Relaxed structures from a DFT study of Ir on Hf's site in HfO2 (P21/c)

They can include metastable forms and reference structures, such as a clean host or a free molecule. Learned potentials proposed many of the starting structures, and made any amorphous part.

A periodic cell (Hf23IrO48, charge -5), relaxed in HSE06 with forces of up to 0.12 eV/Å left:
72
Lattice="5.9776 -5.1817 -5.2301 5.9776 5.1817 -5.2301 3.3847 0 10.4407" pbc="T T T"
O 8.389 0.787 -7.012
Hf 10.244 -0.217 -6.756
Hf 7.3 2.404 -6.31
O 9.003 -1.708 -6.066
O 10.813 1.191 -5.256
O 6.148 3.82 -5.269
O 6.277 -1.271 -5.134
O 11.329 -1.319 -5.066
O 8.126 -3.589 -4.763
O 8.04 1.724 -4.443
Hf 4.754 -2.477 -4.124
Hf 9.631 -2.463 -4.132
Hf 9.8 2.798 -4.145
Hf 6.875 0.205 -3.725
Hf 11.996 0.208 -3.743
O 8.631 -0.808 -3.455
Ir 7.615 -4.033 -2.961
O 5.315 1.307 -2.781
O 10.408 1.344 -2.7
O 4.927 -3.698 -2.538
O 5.8 -1.265 -2.527
O 10.897 -1.301 -2.471
O 5.64 3.723 -2.439
O 2.548 0.879 -1.954
O 7.6 0.848 -1.817
O 12.701 0.814 -1.803
Hf 4.229 -0.232 -1.581
Hf 9.339 -0.215 -1.536
Hf 14.487 -0.214 -1.53
Hf 6.426 -2.83 -1.094
Hf 6.417 2.386 -1.1
O 7.283 -4.67 -1.049
O 3.065 -1.746 -0.859
O 8.233 3.312 -0.852
O 8.145 -1.671 -0.755
O 4.887 1.233 -0.167
O 9.996 1.239 -0.118
O 10.481 -1.252 0.103
O 5.336 -1.229 0.079
O 7.196 1.729 0.811
O 12.295 1.73 0.78
O 7.078 -3.267 1.028
Hf 8.925 2.811 1.044
Hf 8.886 -2.371 1.066
Hf 6.038 0.198 1.505
Hf 11.137 0.229 1.517
O 2.719 -1.02 1.832
O 12.82 -0.857 1.752
O 7.807 -0.786 1.783
O 7.763 4.335 1.755
O 9.587 -3.881 2.397
O 4.642 1.36 2.448
O 9.546 1.367 2.479
O 5.061 -1.335 2.712
O 10.027 -1.347 2.674
O 10.084 3.865 2.658
O 6.822 0.875 3.432
Hf 3.21 -0.195 3.596
Hf 8.494 -0.227 3.701
Hf 10.682 -2.851 4.036
Hf 5.603 -2.799 4.108
Hf 5.594 2.377 4.104
O 7.311 -1.714 4.379
O 7.245 3.506 4.384
O 9.008 -3.807 4.909
O 9.124 1.216 5.097
O 4.027 1.276 5.057
O 4.527 -1.288 5.324
O 6.358 1.73 5.977
Hf 8.097 2.872 6.287
Hf 5.192 0.2 6.651
O 6.9 -0.898 6.95

A periodic cell (Hf23IrO48, charge -4, net moment 1 μB), relaxed in DD-RSH-CAM with forces of up to 0.18 eV/Å left:
72
Lattice="5.9776 -5.1817 -5.2301 5.9776 5.1817 -5.2301 3.3847 0 10.4407" pbc="T T T"
O 8.388 0.799 -7.028
Hf 10.236 -0.197 -6.786
Hf 7.307 -2.824 -6.385
Hf 7.295 2.401 -6.31
O 9.023 -1.683 -6.062
O 10.836 1.203 -5.258
O 6.13 3.804 -5.275
O 6.257 -1.267 -5.133
O 11.352 -1.293 -5.082
O 8.156 -3.449 -4.676
O 8.044 1.707 -4.445
Hf 9.769 -2.371 -4.176
Hf 4.739 -2.473 -4.128
Hf 9.775 2.792 -4.141
Hf 6.875 0.191 -3.729
Hf 12.013 0.23 -3.726
O 8.624 -0.849 -3.437
Ir 7.549 -4.124 -3.016
O 5.328 1.288 -2.787
O 10.418 1.338 -2.701
O 4.912 -3.678 -2.527
O 5.801 -1.277 -2.521
O 10.896 -1.307 -2.495
O 5.618 3.703 -2.434
O 2.541 0.881 -1.915
O 7.613 0.842 -1.829
O 12.717 0.836 -1.817
Hf 4.225 -0.234 -1.576
Hf 9.336 -0.221 -1.539
Hf 14.491 -0.213 -1.526
O 7.319 -4.655 -1.133
Hf 6.403 -2.825 -1.095
Hf 6.435 2.369 -1.124
O 3.051 -1.733 -0.825
O 8.149 -1.708 -0.782
O 8.235 3.312 -0.836
O 4.904 1.245 -0.176
O 10.001 1.24 -0.119
O 10.464 -1.256 0.094
O 5.328 -1.239 0.088
O 7.188 1.725 0.801
O 12.296 1.723 0.77
O 7.098 -3.292 0.975
Hf 8.892 -2.374 1.06
Hf 8.913 2.799 1.06
Hf 6.034 0.2 1.507
Hf 11.134 0.225 1.515
O 12.814 -0.859 1.752
O 7.789 -0.807 1.783
O 7.76 4.331 1.764
O 2.712 -1.021 1.886
O 9.6 -3.871 2.4
O 4.606 1.365 2.435
O 9.543 1.357 2.476
O 5.038 -1.335 2.729
O 10.02 -1.345 2.682
O 10.072 3.861 2.663
O 6.807 0.877 3.412
Hf 3.266 -0.25 3.642
Hf 8.483 -0.225 3.697
Hf 5.607 -2.806 4.12
Hf 5.596 2.374 4.105
O 7.296 -1.701 4.398
O 7.23 3.514 4.39
O 9.033 -3.801 4.911
O 4.027 1.266 5.047
O 9.131 1.212 5.089
O 4.503 -1.274 5.323
O 6.351 1.718 5.972
Hf 8.088 2.861 6.285
Hf 5.19 0.201 6.676
O 6.886 -0.903 6.982

A periodic cell (Hf23IrO48, charge -5), relaxed in DD-RSH-CAM with forces of up to 0.17 eV/Å left:
72
Lattice="5.9776 -5.1817 -5.2301 5.9776 5.1817 -5.2301 3.3847 0 10.4407" pbc="T T T"
O 8.394 0.798 -7.027
Hf 10.24 -0.21 -6.76
Hf 7.301 2.403 -6.311
O 8.998 -1.689 -6.052
O 10.828 1.193 -5.259
O 6.129 3.803 -5.279
O 6.264 -1.271 -5.129
O 11.328 -1.315 -5.064
O 8.143 -3.575 -4.769
O 8.046 1.711 -4.458
Hf 4.748 -2.479 -4.124
Hf 9.639 -2.454 -4.135
Hf 9.798 2.79 -4.148
Hf 6.877 0.202 -3.724
Hf 12 0.209 -3.741
O 8.63 -0.81 -3.444
Ir 7.629 -4.023 -2.975
O 5.323 1.3 -2.786
O 10.419 1.343 -2.703
O 4.934 -3.696 -2.537
O 5.792 -1.263 -2.524
O 10.89 -1.298 -2.464
O 5.615 3.708 -2.428
O 2.554 0.889 -1.962
O 12.708 0.826 -1.815
O 7.607 0.858 -1.83
Hf 4.225 -0.231 -1.58
Hf 9.337 -0.212 -1.537
Hf 14.481 -0.212 -1.531
O 7.291 -4.658 -1.07
Hf 6.433 -2.828 -1.099
Hf 6.419 2.385 -1.099
O 3.057 -1.738 -0.847
O 8.224 3.322 -0.834
O 8.141 -1.661 -0.744
O 4.897 1.232 -0.171
O 10.005 1.242 -0.122
O 10.47 -1.254 0.107
O 5.328 -1.233 0.084
O 7.202 1.716 0.8
O 12.301 1.719 0.768
O 7.088 -3.278 1.011
Hf 8.92 2.808 1.046
Hf 8.885 -2.371 1.067
Hf 6.04 0.195 1.507
Hf 11.139 0.226 1.515
O 12.812 -0.867 1.761
O 7.799 -0.799 1.797
O 7.756 4.325 1.766
O 2.725 -1.046 1.856
O 9.597 -3.879 2.395
O 4.651 1.363 2.442
O 9.554 1.363 2.474
O 5.058 -1.334 2.717
O 10.018 -1.344 2.679
O 10.072 3.866 2.662
O 6.828 0.885 3.42
Hf 3.206 -0.197 3.597
Hf 8.49 -0.226 3.702
Hf 10.688 -2.845 4.04
Hf 5.606 -2.796 4.11
Hf 5.595 2.377 4.103
O 7.303 -1.703 4.394
O 7.231 3.517 4.396
O 9.012 -3.799 4.897
O 9.134 1.213 5.092
O 4.035 1.275 5.054
O 4.518 -1.291 5.33
O 6.361 1.716 5.963
Hf 8.088 2.865 6.287
Hf 5.192 0.197 6.655
O 6.889 -0.909 6.966
